- O-enriched TiN(001)/monoclinic HfO₂(010)/TiN(001) heterostructure (O excess of 3.7 nm⁻²), O atom (bonded to 1 Al at 1.84 Å and 2 Hf at 2.02 to 2.15 Å; bonded to the added Al; 4.1 Å into the monoclinic HfO2(010) from the electrode's outer plane) at Al on Hf's site (3.3 Å into the monoclinic HfO2(010) from the electrode's outer plane) in a stack: PBEsol ΔSCF on r²SCAN geometries (remark: atoms' shifts narrowly missed their lab check; one small model of the interface; the shift's zero is unsure by a few tenths of an eV) O 1s core-level shift relative to the mean binding energy 3 to 5.5 Å from the metal in defect-free monoclinic HfO₂(010) -0.33 eV, initial-state term of ΔEB(O 1s) relative to the mean EB at 3–5.5 Å from the metal in defect-free monoclinic HfO₂(010) -0.51 eV, O 1s ΔBE, final-state part (ref. mean line 3–5.5 Å from the metal in defect-free m-HfO₂(010)) 0.18 eV
- bare NiAl(110) surface, As atom (bonded to 3 H, and to Ni of the surface) of intact adsorbed AsH3, coverage 1.08 × 10¹⁴ cm⁻²: r²SCAN ΔSCF on r²SCAN+rVV10 geometries (remark: its lab check passed, but had no case like this; its calibration, in a metal, may not carry over; at best metastable, as a reacted form is lower) arsenic 3d5/2 electron binding energy below the Fermi level after calibration against a single experimental peak 42.65 eV
- adsorbed atomic O on (0001)-oriented ruthenium precovered with 1.9 × 10¹⁴ EtCp ligands/cm², A = 1.59 nm²: RPBE//rev-vdW-DF2 (remark: the same calculation in rev-vdW-DF2 missed its lab check on clean surfaces) formation energy relative to H₂O(g) and H₂(g) 0.25 eV
- In-Ga-Zn oxide (amorphous, 1:3:6 metal atomic ratio), In atom (with a share of the trapped electrons; neighbours O at 2.23, 2.26, 2.33 and 2.43 Å; nearest metal Zn at 2.97 Å; 3.5 Å from the defect) at interstitial H (charge -1; as a hydroxyl; nearest metals Zn at 2.5 Å, Zn at 2.6 Å, In at 2.7 Å, Ga at 3.0 Å and Zn at 3.0 Å): LAK ΔSCF on r²SCAN geometries (remark: not checked against measurements; a learned potential made the glass; it may ionize in a larger cell; metals trap two of the electrons, and in HSE06 such forms are almost never as stable as charge +1; includes a lasting rearrangement of the glass; without the cell's charged background, about 0.2 eV higher per unit of positive charge) In 3d core-level binding energy shift relative to the In average in the defect-free film -0.99 eV
- Mo(110) (clean surface), inhibitor layer of 2,2,6,6-tetramethyl-3,5-heptanedione (enol) (bound by Hthd → C11H19O2* + ½ H2), supercell area of 1.54 nm²: optB88-vdW//r²SCAN+rVV10 (remark: r2SCAN+rVV10 missed its lab check on layers' densities and losses) stepwise reaction energy per added molecule for a coverage increase from 0 to 0.7 molecules/nm² -3.49 eV, stepwise reaction energy per added molecule for a coverage increase from 0.7 to 1.3 molecules/nm² -3.58 eV, stepwise reaction energy per added molecule for a coverage increase from 1.3 to 2 molecules/nm² -1.79 eV
- diamond cubic Si (Fd-3m), interstitial Au, charge 0, spin 1/2, about Td symmetry, nucleus: Si with 4 Si at 2.34 to 2.44 Å and 1 Au at 2.49 Å, 2.49 Å from the atom with the most spin, mean of 4 alike: DD-PBE0 on HSE06 geometries (remark: this charge is never the stable one; probably depends on the cell's size) atomic spin population (Voronoi partitioning) 0.022 electrons
- aqueous cleavage of the Si-F bond of Si(OH)3-F by water (helped by NH4⁺), extra explicit waters: 3, etchant: 1 M, mechanism: associative: PBE0-D3(BJ)/SMD//B3LYP-D4 (remark: this method missed its lab check; in ωB97M-V/SMD it lies below a neighboring minimum, so is no barrier from that side) Gibbs energy ΔG of transition state 2 (transfer of hydrogen) relative to the infinitely separated reactants at 25 °C 42.7 kJ/mol
- wurtzite GaN with Sc on 41.7% of the cation sites, (0001) film at 0% biaxial strain, one quasi-random Ga28Sc20N48 cell: r²SCAN+rVV10 cell volume per cation 24.93 Å3, axial ratio c/a 1.555, average internal cell parameter u, in units of c 0.3897, mean in-plane stress (tensile positive) 0.0 GPa
- W on Mo's site in amorphous MoN, mean over sites: r2SCAN meta-GGA (remark: a learned potential made the glass) Bader charge of W 1.55 e, volume of the Bader basin of W 12.5 Å3, W magmom 0.0 μ_B, NN distance around W 2.01 Å
- PdF2 (Pbca): rev-vdW-DF2 (remark: open d shells are described poorly without a U) average volume per atom 13 Å^3/atom [measured: PdF2 (P42/mnm): volume 13.87 Å³/atom (diffraction)]
- HfO₂ (P2₁/c), baddeleyite phase, a < b < c, β = 100°, uniaxial compression along [001], all other stress components relaxed: RPBE (remark: past the first instability in r2SCAN) compressive true stress σ_true at 20% compressive strain 41.8 GPa, compressive true stress σ_true at 22% compressive strain 54.3 GPa, compressive true stress σ_true at 23.8% compressive strain 67.0 GPa, compressive true stress σ_true at 24% compressive strain 68.1 GPa, compressive true stress σ_true at 24.5% compressive strain 66.7 GPa, compressive true stress σ_true at 25% compressive strain 66.8 GPa
- amorphous In-Ga-Zn oxide (In:Ga:Zn = 1:1:2), O atom (bonded to 2 In, 1 Ga and 1 Zn at 1.87 to 2.31 Å), defect-free, quenched sample 6: r²SCAN with semicore states (remark: such values missed their lab check; a learned potential made the glass) ¹⁷O quadrupole coupling C_Q (eQV_zz/h) 3.31 MHz
- In-Ga-Zn oxide (amorphous, 3:1:1 metal atomic ratio), O atom (neighbours Zn at 1.93 Å (which has 4 O), Zn at 1.94 Å (4 O), Zn at 1.96 Å (4 O), In at 2.09 Å (5 O); 2.98 Å from the defect) at an O vacancy (charge +2; the missing O was bonded to 2 In and 2 Zn; nearest metals Zn at 2.2 Å, Zn at 2.7 Å, In at 2.9 Å, Ga at 3.1 Å and Ga at 3.1 Å): LAK on r²SCAN geometries (remark: such values missed their lab check; a learned potential made the glass) ¹⁷O quadrupole coupling C_Q (eQV_zz/h) 2.49 MHz, η (EFG) 0.30
- the aqueous cleavage of the Ge-Ge bond of GeH2(GeH3)-GeH3 (a cluster model of germanium) by OH⁻ with N(CH3)4⁺, 3 further explicit waters, etchant at 1 mol/L, its parts already together, direct path with no adduct: r²SCAN-D4/SMD//B3LYP-D4 (remark: this method missed its lab check; no saddle was found, so a constrained structure stands in for it) G(TS1) − G(separated reactants) for Ge–O formation, Ge–Ge cleavage and H transfer at 25 °C 95.7 kJ/mol
- a-SiO₂ with an OH site density of 4.1 sites/nm², reaction O-[C4H12NSi]* + Ru(acac)3 → O-Ru(acac)2* + [C4H12NSi]acac (Ru(acac)3 = tris(acetylacetonato)ruthenium) at a full inhibitor layer of bis(dimethylamino)dimethylsilane (bound by SiMe2(NMe2)2 + H* → SiC4H12N* + C2H7N; 2.1 per nm²), less one molecule per cell,, cell footprint 1.45 nm², gas pressure set to 10 Pa: transition-state theory on HSE06-D3(BJ)//r²SCAN+rVV10 (remark: not checked against measurements; one patch of a glass that a learned potential made; the reference layer relaxed to a lower form; the slab has a lower form; with estimated vibrations) log10(k/s⁻¹) from the adsorbed state at 250 °C -25.2
- gaseous MgCl(SH), name: chloro(sulfanyl)magnesium: ωB97X-D3(BJ) ZPE 0.274 eV
- adsorbed Rh atom on Al/Rh-terminated RhAl(110) (CsCl type), unreconstructed surface: RPBE + transition-state theory with r²SCAN vibrations (remark: the same calculation in r2SCAN missed its lab check on pure metals' adatoms; uses lower magnetic states in which it wasn't relaxed) log10 of the defect diffusivity along [001] in cm²/s at 300 °C -9.6, log10 [δ_sD_s (cm³/s)] along [001], 100 °C, stoichiometric compound -43.9, log10 [δ_sD_s (cm³/s)] along [001], 300 °C, stoichiometric compound -31.8, log10 [δ_sD_s (cm³/s)] along [001], 400 °C, stoichiometric compound -28.5
- gas-phase reaction CH3CH(OH)CH2NCH2 → CH3CHCHNCH2 + H2O: ωB97M-V//PBE0-D3(BJ) (remark: not checked against measurements) molar reaction enthalpy at 298 K 43.4 kJ/mol
- Sb substituting for Si at the coincidence interface of tetragonal MoSi2(110) with Si-terminated 3C-SiC(111), on the highest-compression Si site, 1 solute per 0.71 nm², 4:9 surface-cell ratio, 0.1° in-plane rotation, SiC under -2% and -2.3% strain: r2SCAN meta-GGA (remark: not checked against measurements; an idealized interface, with no sites tried inside the SiC) energy of the segregated solute minus that of the solute on a substitutional site in bulk MoSi₂ -0.13 eV
- electron ionization of gaseous GeH₃(SH) with neutral loss of GeH₃ to leave SH⁺ and 2 free electrons: CCSD(T)//ωB97X-D3(BJ) (remark: not checked against measurements) thermodynamic threshold energy at 0 K 13.63 eV
- wurtzite-type AlN with scandium substituted on 8.33% of the cation sites, (0001) film, -2% biaxial strain, one Al₄₄Sc₄N₄₈ SQS: r²SCAN+rVV10 cell volume per cation 20.75 Å3, axial ratio c/a 1.642, average internal cell parameter u, in units of c 0.3777, mean in-plane stress (tensile positive) -9.5 GPa
- an isolated pair of neutral S and Mo atoms, lowest electronic state found, relative to the separate atoms: scalar-relativistic ωB97M-V (remark: not checked against measurements) potential energy of interaction with the atoms 1.8 Å apart -1.834 eV, potential energy of interaction with the atoms 2 Å apart -3.465 eV
- gas-phase reaction Si(CH3)3(NHSi(CH3)3) + B(OH)(OSiH3)2 → Si(CH3)3(OB(OSiH3)2) + Si(CH3)3(NH2), second reactant: a molecular model of boron's hydroxyl; surface modeled: silica: ωB97X-D3(BJ) first reactant's reacting Si–N bond length 1.73 Å, Mayer bond order of the reacting Si-N bond in the first reactant 1.08, Hirshfeld partial charge on Si at the reaction center of the first reactant 0.42 e, r(H-O) for the reacting bond of reactant 2 0.96 Å, MBO(H–O) for the reacting bond in the second reactant 0.91
- the reaction CH3C(CH3)(O)N* → CH3C(CH3)O* + N* on Cu(111): optB88-vdW//rev-vdW-DF2 (remark: not checked against measurements) ΔrE for separately adsorbed species 0.72 eV
- AlMe2Cl adsorbed on AlN(0001), with OH on three in four of the top Al atoms and H2O on the rest, coverage 1.00 × 10¹⁴ cm⁻², molecular state: r²SCAN+rVV10 (remark: not checked against measurements; the slab has an unscreened polarization field; counts from the monomer, though the vapour can be largely dimers; the surface is metastable, as it has a lower form) adsorbate binding energy Eb (more negative = stronger binding) -1.79 eV
- ordered Hf₀.₅Zr₀.₅O₂ (Pc), La_Hf center, polar orthorhombic phase, Hf and Zr in alternate (001) planes, charge +1, spin 1, about C1 symmetry, nucleus: Hf with 7 O at 2.01 to 2.24 Å, 2.2 Å from the atom with the most spin: HSE06 hybrid DFT (remark: a lower, rearranged state exists; the defect's images may have set the spin's place; the isotropic part lacks core polarization) ¹⁷⁷Hf isotropic hyperfine parameter a_iso -11.3 MHz, ¹⁷⁷Hf anisotropic hyperfine parameter b (A∥ = a + 2b) -0.40 MHz
- HfCp2Cl2 adsorbed on hydroxylated monoclinic ZrO2(-111), with 4.5 bridging OH per nm², coverage 0.75 × 10¹⁴ cm⁻², molecular state: RPBE-D3//r²SCAN+rVV10 (remark: not checked against measurements; partly dissociated, with a bond stretched by over 18%; at best metastable, as a reacted form is lower in r2SCAN+rVV10; a bond of the surface opens) adsorbate binding energy Eb (more negative = stronger binding) -1.18 eV
- amorphous In-Ga-Zn oxide (In:Ga:Zn = 5:1:6), O atom (neighbours Ga at 1.89 Å (which has 5 O), Zn at 1.94 Å (4 O), Zn at 2.07 Å (5 O), In at 2.21 Å (5 O); 3.53 Å from the defect) at interstitial H (charge -1; as H on metal; nearest metals In at 1.9 Å, In at 1.9 Å, In at 2.8 Å, Zn at 3.0 Å and Zn at 3.2 Å): r2SCAN meta-GGA (remark: not checked against measurements; a learned potential made the glass; usually not the lowest form at this charge; without the cell's charged background, about 0.2 eV higher per unit of positive charge; with the core hole its sign may differ) O 1s binding energy shift in the initial-state approximation, relative to the O mean in the pristine film 0.06 eV, initial-state O 1s core-level binding energy shift relative to the same atom in the defect-free structure -0.48 eV
- YPdPb (P-62m), r2SCAN structure: LAK + Boltzmann transport with a constant mean free path (remark: the same calculation in r2SCAN missed its lab check; so anisotropic that a polycrystal's value can lie far from the mean) ordinary RH at 295 K (H ∥ a, low-field limit, negative if electron-like) -0.005 ×10⁻¹⁰ m³/C, initial slope dρ_H/dB of the ordinary Hall resistivity at 295 K for B ∥ c (negative if electron-like) 28.0 ×10⁻¹⁰ m³/C, orientation-averaged normal Hall coefficient at 295 K (low field, negative for n-type conduction) 9.34 ×10⁻¹⁰ m³/C
- InGaZnO₄ (amorphous, low density, 5.24 g/cm³), Ga atom (neighbours O at 1.84, 1.85, 1.89 and 2.03 Å; nearest metal In at 3.02 Å; 1.76 Å from the defect) at an O vacancy (charge +1; the missing O was bonded to 2 Ga and 1 Zn; nearest metals Ga at 1.8 Å, Ga at 1.8 Å, Zn at 2.2 Å, Ga at 3.2 Å and In at 3.4 Å): HSE06 on r²SCAN geometries (remark: not checked against measurements; a learned potential made the glass; this method's Ga and In couplings were 30 to 70% too small in two measured radicals; the isotropic part lacks core polarization; this form is never the stable one in HSE06) isotropic ⁶⁹Ga hyperfine interaction A_iso 526 MHz, ⁶⁹Ga hyperfine tensor eigenvalue closest to zero 497 MHz, intermediate-magnitude principal component of the gallium-69 hyperfine interaction 499 MHz, ⁶⁹Ga hyperfine tensor eigenvalue of greatest magnitude 583 MHz
- single Ga atom on freestanding pristine monolayer 1H-TaS₂: RPBE on rev-vdW-DF2 geometries (remark: the same calculation in r2SCAN+rVV10 missed its lab check) E_bind at the most favourable binding site, free-atom reference, positive when bound 2.68 eV, energy at the top of the pass-through barrier, relative to the atom far from the sheet 2.06 eV
- NiSi (Pnma), (1 0 0) surface, MnP-type structure, axes b < a < c, 15.3 Å slab, relaxed in the 1×1 cell, cut between atomic planes 0.87 Å apart, with Ni outermost on one side and Si on the other, on the side cut with Si outermost, for the outermost Si atom: r2SCAN meta-GGA (remark: r2SCAN probably overstates the clean faces' magnetism) atomic displacement along the outward surface normal from the bulk-truncated position 0.15 Å, magnitude of the lateral shift from the unrelaxed bulk position 1.87 Å, q_Bader 0.38 e, minimum Si-Ni distance 2.258 Å